Experimentally, FeAsO4 (P21/c) has an ordered moment of 4.01 μB (for Fe, 4.2 K, time-of-flight neutron powder diffraction). PBEsol predicts that ferric arsenate (space group C2) has a largest atomic spin magnetic moment of 3.685 μ_B.
r²SCAN predicts that a neutral antimony monovacancy (V_Sb) (site 3 of 3) in Ga6AlAs4Sb3 (space group Cm) (42-site supercell) has a largest atomic spin magnetic moment of 0.108 μ_B.
HSE06 gives DyNbO4 (space group C2/c) a largest atomic spin magnetic moment of 4.913 μ_B.
r²SCAN gives the (010) surface of LaCu2F6 (space group C2/m) (6.1 Å film) a largest atomic spin magnetic moment of 0.655 μ_B.
r²SCAN gives the (010) surface of Rb4NiO4 (space group C2/m) (12.7 Å film) a largest atomic spin magnetic moment of 0.923 μ_B.
Experimentally, NaCrSe2 (R-3m) has an ordered moment of 2.36 μB (for Cr, powder neutron diffraction). WC predicts that NaCrSe2 (space group P-3m1) has a largest atomic spin magnetic moment of 2.816 μ_B.
EV93 predicts that TbSeO3Cl (space group Pnma) has a largest atomic spin magnetic moment of 5.793 μ_B.
HSE06 predicts that MnNi14Sn (space group P4/mmm) (remark: doubtful: the cells may be in different spin or electronic states, so their differences needn't come from the stated change) has a largest atomic spin magnetic moment of 3.954 μ_B.
r²SCAN gives a neutral Cs vacancy in CsTaP2O8 (space group C2/m) (48-atom cell) a largest atomic spin magnetic moment of 0.074 μ_B.
BEEF-vdW gives a neutral Mo vacancy (site 1 of 2) in WMo2VTe8 (space group P3m1) (36-atom cell) a largest atomic spin magnetic moment of 1.003 μ_B.
HSE06 predicts that Sr2TaRuO6 (space group Fm-3m) has a largest atomic spin magnetic moment of 0.824 μ_B.
rev-vdW-DF2+U predicts that a sheet of MnPtSe4 (space group C2/m) (2 layers) (remark: not the ground state) has a largest atomic spin magnetic moment of 3.901 μ_B.